First-principles data

Within HSE, the (201) face of stibnite Sb2S3 (Pnma, No. 62) (terminated by a half-occupied layer of S over S (out of SbS), Sb (out of SbS), Sb and S, from the bulk band edges) is found to have an ionization energy of 6.08 eV.
Within r2SCAN+rVV10, the (10-11) face of rhombohedral P2 Se6 Zn2 (R-3, No. 148) (terminated by Se over Zn, from the bulk band edges) is found to have an ionization energy of 5.69 eV.
The (10-11) face of rhombohedral Zn2GeO4 (terminated by O (out of ZnO) over Zn, Zn, O, Ge, 2 O and O, from the bulk band edges) was studied in r²SCAN, where its ionization energy equals 7.84 eV.
Within r²SCAN, the (11-20) face of trigonal Ge1 O6 Sr1 Te1 (P312, No. 149) (terminated by 2 O over O, from the bulk band edges) is found to have an ionization energy of 8.03 eV.
Within HSE, the (10-10) face of hexagonal K1 Sb1 Zn1 (P63/mmc, No. 194) (terminated by Zn (out of ZnSb) over Sb (out of ZnSb) and 2 K, from the bulk band edges) is found to have an ionization energy of 3.00 eV.
The (021) face of novgorodovaite (Ca2(C2O4)Cl2·2H2O) (terminated by O2Cl over C, from the bulk band edges) was studied in r²SCAN, where its ionization energy equals 7.64 eV.
The (001) face of monoclinic C4H4CdN4O6 (P21/c, No. 14) (terminated by O (out of CHO) over O, N (out of HN), O (out of HO) and O, from the bulk band edges) was studied in HSE, where its ionization energy equals 9.28 eV.
The (001) face of monoclinic Fe2 In1 O4 (P2/c, No. 13) (terminated by a half-occupied layer of In over O, from the bulk band edges) was studied in r²SCAN, where its ionization energy equals 5.04 eV.
The (010) face of orthorhombic Ba1 Mg2 O7 Ti2 (Imm2, No. 44) (terminated by a half-occupied layer of BaO over TiO2, from the bulk band edges) was studied in HSE, where its ionization energy equals 5.29 eV.
Within HSE, the (100) face of orthorhombic Sb2 Se3 (Fdd2, No. 43) (terminated by Sb over Se, from the bulk band edges) is found to have an ionization energy of 4.53 eV. Experiment gives Sb2 Se3 (orthorhombic, Pbnm setting, Pnma) an ionisation energy of 5.13 eV ((100) face, XPS valence band edge and secondary electron cut-off).
The (010) surface of Nd2Co(SO4)2(TeO3)2 (P-1) (ending in O over O and O, from the bulk band edges) was studied in HSE (remark: 4f levels left out), where its ionization energy equals 7.33 eV.
Within r²SCAN, the (100) face of half-Heusler GdPtSb (terminated by Pt over GdSb, from the bulk band edges) is found to have an ionization energy of 4.25 eV.